Task: estimate the RPBE result for NiFe2Co (P-6m2).
Answer: density of states within about 0.4 eV of the Fermi level 1.180 states/eV per atom, spin polarisation near the Fermi level -61.70 % and largest spin moment on one atom 2.554 μB

Measurements on Fe0.25Co0.25Ni0.25Pd0.25 (alloy, Fm-3m) find a saturation moment per atom of 1.478 μB (magnetization isotherm at 50 K).
Q: What does r²SCAN give for PdFeCoNi (No. 47)?
A: The magnetic moment is 1.51 μB per atom.

Q: What does DFT-LDA give for CuCo2Ge2 (Pmma)?
A: The density of states within about 0.4 eV of the Fermi level is 0.659 states/eV per atom and the largest spin moment on one atom is 0.004 μB.

Q: What does LDA (VWN) give for TiVCo4Sn2 (P4/mmm) (1 + 1 superlattice)?
A: The magnetic moment is 0.53 μB per atom.